Calculated properties

At the DFT-r2SCAN level, SnMgSi2O6 [C2/c, #15] shows a V/N of 13.2 Å³/atom.
In experiments on LuTaO4 (P2/c), the volume is 11.92 Å³/atom (diffraction). According to DFT-HSE06, lutetium tantalate [I41/a, #88] has a V/N of 12.0 Å³/atom.
According to PET-OMat-S (machine-learned potential), Fe3Pt2Ni [C2/m] has a V/N of 13.2 Å³/atom.
According to DFT-PBEsol, Cd5ZnB2P2O14 [P1, #1] has a V/N of 12.9 Å³/atom.
According to DFT-HSE06, PdTl2Br6 [Fm-3m] has a V/N of 31.5 Å³/atom.
At the r2SCAN+rVV10 level, Ni3GeSi [P-6m2] shows a V/N of 12.1 Å³/atom.
According to PET-OMat-S (machine-learned potential), Co4Rh7RuMo4 [Fmm2, #42] has a V/N of 13.5 Å³/atom.
As measured, Bi2PbS4 (Pnma) has a volume of 25.19 Å³/atom (diffraction). According to BEEF-vdW, Bi2PbS4 [R-3m, #166] has a V/N of 28.4 Å³/atom.
At the PET-OMat-S+D3(BJ) (machine-learned potential) level, SnCdAg2Te3Se [Cm, #8] shows a V/N of 31.7 Å³/atom.
According to DFT-PBEsol, Sn2Pb3Se2Te3 [R3m, #160] has a V/N of 30.4 Å³/atom.
At the r2SCAN+rVV10 level, IrPdNi4Ge4Si2 [I4mm] shows a V/N of 13.6 Å³/atom.
According to BEEF-vdW, Al3Ni2Ta [P4/mmm, #123] has a V/N of 13.7 Å³/atom.